Zr3NbMoMnGe3 (Imm2) by r²SCAN → V/N 17.9 Å³ per atom
trigonal GdO (P3m1) by r2SCAN+rVV10 (remark: the magnetic order is undecided) → magnetic moment per atom 1.69 μ_B/atom
trigonal Rh<sub>6</sub>Co<sub>5</sub>Ge (P-3m1) by r²SCAN → magnetic moment per atom 1.04 μ_B/atom
hexagonal PtW<sub>4</sub>C<sub>3</sub> (P-6m2) by r²SCAN → bulk modulus B 365 GPa
tungstenite (WS<sub>2</sub>) (P6<sub>3</sub>/mmc) by r2SCAN+rVV10 → D<sub>calc</sub> 7.57 g/cm3, E<sub>compound</sub> − E<sub>competing</sub> phases -916 meV per atom, E<sub>coh</sub> per atom 5.77 eV/atom; vs lab value: density 7.5 g/cm³ (C7), cohesive energy 5.71 eV per atom (heats of formation)
Ca5Ni2O9 (P321) by r2SCAN+U+rVV10 → elastic shear modulus 59 GPa, tensile modulus 151 GPa
orthorhombic PbBa<sub>2</sub>O<sub>4</sub> (Pbam) by GGA-PBEsol → V/N 17.5 Å³ per atom; vs lab value: PbBa2O4 (I4/mmm): volume 17.53 Å³/atom (diffraction)
Pt4CuAg3 (P2/m), (111) surface by r2SCAN+rVV10 → surface formation energy 1.74 J m-2
tetragonal AlGaAc<sub>2</sub>O<sub>6</sub> (P4/mmm) by r²SCAN → D<sub>calc</sub> 9.04 g/cm3, E<sub>compound</sub> − E<sub>competing</sub> phases 0 meV per atom
cubic Re<sub>6</sub>Pb<sub>4</sub>O<sub>19</sub> (I23) by r²SCAN → V/N 13.7 Å³ per atom
monoclinic Al<sub>2</sub>Si<sub>2</sub>O<sub>7</sub> (C2/c) by an optimally tuned hybrid (PBE-based) → calculated difference between the minimum direct gap and the fundamental gap with the optimally tuned hybrid functional 0.00 eV, tuned short-range exact-exchange admixture 38.2 %, mean-square spread of the Wannier orbital chosen for optimal tuning 0.81 Å²
BaLa2Co2ThO8 (P4/mmm), (001) surface by r²SCAN (remark: may be polar) → surface formation energy 1.62 J m-2